First-principles data

When AlGaCu₂O₄ (space group P-3m1, trigonal) is calculated with HSE06, the calculated energy gap is 2.89 eV. In experiments on CuAl0.5Ga0.5O2 (alloy, R-3m), the band gap is 2.84 eV (optical absorption). When SrMnP₂O₈ (space group C2/m, monoclinic) is calculated with GW (G₀W₀@r2SCAN), the calculated energy gap is 3.82 eV. We ran HSE06 on InTl₃Na₄O₈ (space group R-3m, rhombohedral) and found that its calculated energy gap is 2.10 eV. We ran HSE06 on IrAlO₄ (space group I4₁md, tetragonal) and found that its calculated energy gap is 0.76 eV. We ran r²SCAN on LaSiBO₅ stillwellite (space group P3₁, trigonal) and found that its calculated energy gap is 5.19 eV. When Sr4AuGa (space group P4/mmm) is calculated with r2SCAN+rVV10, the calculated energy gap is 0.00 eV. We ran r²SCAN on GaZn₄Ag₄ (space group I4/mmm, tetragonal) and found that its calculated energy gap is 0.00 eV. We ran r²SCAN on LiRhCd2 (space group Fm-3m) and found that its calculated energy gap is 0.00 eV. We ran HSE06 on Cr₂Ba₃O₆ (space group R-3c, rhombohedral) and found that its calculated energy gap is 4.00 eV. When Y₈PSe₃S₄ (space group R-3m, rhombohedral) is calculated with r²SCAN, the calculated energy gap is 0.00 eV. We ran HSE06 on HgNbI6 (space group C2/m) and found that its calculated energy gap is 1.41 eV. We ran HSE06 on PuMgSr₂O₆ (space group P2₁/c, monoclinic) and found that its calculated energy gap is 3.84 eV. When TbSm₂K₃Se₆ (space group C2/m, monoclinic) is calculated with HSE06 (remark: 4f levels left out), the calculated energy gap is 2.65 eV. When TiNi4Ge (space group C2/m) is calculated with HSE06, the calculated energy gap is 0.00 eV. When Tc₂AcO₈Br (space group C2/m, monoclinic) is calculated with r²SCAN, the calculated energy gap is 2.33 eV. When (H3O)NO3 (space group Pna21) is calculated with r2SCAN+rVV10, the calculated energy gap is 4.42 eV. When Rb₃GeF₇ (space group R-3m, rhombohedral) is calculated with HSE06, the calculated energy gap is 6.56 eV. We ran r2SCAN+rVV10 on PdTl₂I₂Cl₂ (space group Pmm2, orthorhombic) and found that its calculated energy gap is 0.80 eV. When Be₂BiRbCl₈ (space group R-3, rhombohedral) is calculated with HSE06, the calculated energy gap is 4.55 eV. When Eu₂Ca₂P₂O (space group I4/mmm, tetragonal) is calculated with r²SCAN, the calculated energy gap is 0.00 eV. We ran HSE06 on MnCuBr₄ (space group P2, monoclinic) and found that its calculated energy gap is 0.96 eV. When ordered Ta₀.₅Nb₀.₅Se₂ (space group P-6m2, hexagonal) is calculated with HSE06, the calculated energy gap is 0.00 eV. We ran HSE06 on SnP₄O₁₁ (space group Cmce, orthorhombic) and found that its calculated energy gap is 5.83 eV. When 4H hexagonal perovskite CrBaO₃ is calculated with HSE06, the calculated energy gap is 0.42 eV.